formula & symmetry & functional & volume [Å³ per atom] & experimental value \\
\hline
LiMnVO$_4$ & Cmcm & r2SCAN+rVV10 & 11.0 & volume 11.45 Å³/atom (297 K, diffraction) \\
Ni3ZnN & Pm-3m & r²SCAN & 10.3 & - \\
TlFe(SeO3)2 & R3 & GGA-PBE & 17.9 & - \\
Li$_2$V$_5$F$_{12}$ & P2 & GGA-PBE & 11.5 & - \\
Na$_3$CrCl$_6$ & P-31c & r2SCAN+U & 24.1 & - \\
NaAgBr$_2$ & R-3m & r²SCAN & 25.3 & - \\
CeBeSi & P63/mmc & GGA-PBE & 18.4 & - \\
ScPaF$_8$ & P4/mcc & r²SCAN & 12.1 & - \\
Ta$_3$W$_4$Al & I4/mmm & GGA-PBE & 16.8 & - \\
Hg4SeF6 & Fd-3m & r²SCAN & 17.5 & - \\
orthorhombic MgSiO$_3$ perovskite & - & r2SCAN0 & 8.0 & volume 8.13 Å³/atom (diffraction) \\
CoFe4AlO8 & C2/m & r2SCAN+U & 10.4 & - \\